DFT results

Formula	Space group	Case	Functional	Theoretical Eg (direct) [eV]	measured
LiBeBi	P63mc	-	HSE06	1.272	-
rhombohedral BaTiO3	R3m	+1.5% strain along the [11-20] axis, no transverse cell relaxation	DD-PBE0	4.242	unstrained BaTiO3 (tetragonal, P4mm): smallest direct gap = 3.05 eV (single crystal, 298 K, from k^2 extrapolation, optical absorption edge)
palmierite-type Ba3V2O8	-	-1% biaxial strain parallel to (0001)	BLYP	3.731	unstrained Ba3V2O8 (rhombohedral, R-3m): optical gap = 4.0 eV (fundamental absorption boundary, optical absorption)
LaAlGa2O6	R-3	-	r2SCAN+D3(BJ)-ATM	4.603	-
Ge3N4	P31c	+2.4% strain applied along the [11-20] axis	r2SCAN	2.589	-
Sr2Sn4Te5S	C2/m	-	HSE06	0.995	-
Li3NbSe2Te2	Cmm2	-	PBEsol	2.006	-
BeCd3Se4	I-42m	-	LDA	0.858	-
HfSSe	P3m1	pressurized to 1 GPa	GLLB-SC	1.776	-
Zn2Si2PAs3	C2	+2% biaxial strain parallel to (001)	GW (G0W0 from r2SCAN)	1.748	-
Zn5S2SeTe2	Cm	-2% biaxial strain parallel to (001)	r2SCAN+rVV10	1.518	-
HfO2	Pca21	-0.5% uniaxial strain along [100]	PBEsol	4.569	unstrained HfO2 (monoclinic, P21/c): smallest direct gap = 5.61 eV (powder, 300 K, diffuse reflectance)
wurtzite InP	-	-	PBEsol+D3	0.744	InP (P63mc): band gap = 1.42 eV (nanostructure, 300 K, photoluminescence)
Ga2SiTe	I-42d	+2% strain along the [001] axis, no transverse cell relaxation	TPSSh	1.461	-
Mg2C	Fm-3m	+3% biaxial strain in the (001) plane	DD-r2SCANH	2.046	-
AgInTe2	I-42d	-	HSE06	0.984	smallest direct gap = 1.12 eV (300 K, absorption)